Within r2SCAN+rVV10, BaAgSn2Se6 (space group C2/c) is found to have a mean Bader charge (Ag) of 0.41 e, a mean Bader charge (Ba) of 1.52 e, a mean Bader charge (Sn) of 1.30 e and a mean Bader charge (Se) of -0.75 e.

BaCaZr2O6 (space group Cmmm) was studied in r2SCAN, where its bulk over shear modulus equals 1.69, its longitudinal sound speed equals 7.25 km/s, its transverse sound speed equals 4.17 km/s, its mean sound speed equals 4.63 km/s, its Debye temperature equals 570 K and its minimum lattice thermal conductivity equals 1.5 W/(m K).

Within r2SCAN+U, Ti3V5O16 (space group Cm) is found to have a Curie temperature of 58 K, a mean field temperature of 100 K, a Curie Weiss temperature of 96 K, a magnon bandwidth of 102 meV, a spin wave stiffness of 84 meV Å² and an exchange stiffness of 0.64 pJ/m.

PbFeCr2F8 (space group P-1) was studied in r2SCAN+U shifted to the HSE06 gap, where its onset of direct absorption at 1 per μm equals 3.37 eV, its calculated onset above band gap equals 0.45 eV, its onset of direct absorption at 10 per μm equals 5.02 eV, its direct absorption at 589 nm equals 0.00 per μm and its efficiency of an ideal solar cell 0.5 μm thick by direct absorption equals 1.6 %.

BaSrMg2 (space group Fm-3m) was studied in r2SCAN, where its wavelength (dip in reflectance) equals 700 nm and its reflectance (dip in reflectance) equals 49 %.

distrontium rhodate (Sr2RhO4) (space group I41/acd) was studied in r2SCAN, where its bulk modulus equals 131 GPa.

Experimentally, C12H12CoN10O10S2 (P-1) has a volume of 11.17 Å³/atom (293 K, diffraction). Within r2SCAN+rVV10, C12H12CoN10O10S2 (space group P-1) is found to have a volume of 11 Å³ per atom.

Within r2SCAN, NbFe8Al3 (space group P3m1) is found to have a nearest neighbours (Fe–Fe) of 2.37 Å, a nearest neighbours (Fe–Al) of 2.75 Å and a nearest neighbours (Nb–Fe) of 2.80 Å.